Computed values

- tetragonal CeCu₂Si₂ (I4/mmm): vdW-DF2 heat of formation -0.41 eV per atom
- alpha-KNO₃: PBE+D3 atomic volume 16.0 Å^3/atom [observed: volume = 15.96 Å³/atom (298 K, diffraction)]
- L12 YbIn₃: HSEsol Debye temperature θD 218 K
- trigonal Ba₃MgTa₂O₉ (P3̄m1): B3LYP high-frequency relative permittivity 4.02
- Cs2AgBiCl6 double perovskite (Fm-3m), on the r2SCAN+rVV10 structure: CAM-B3LYP calculated direct band gap 6.55 eV
- tetragonal CdMoTeO₆ (P4̄2₁m): hybrid DFT (HSE06) heat of formation -1.49 eV per atom
- cubic Co₃O₄: revTPSS spin contribution to the Co magnetic moment 2.23 Bohr magnetons [observed: ordered moment = 3.26 μB (spinel, powder, for Co, 4.2 K, neutron diffraction)]
- monoclinic CsCdInTe₃ (C2/c): revPBE lattice constant a 13.079 angstrom, lattice parameter b 13.079 angstrom, c 25.362 angstrom, β angle 97.41 °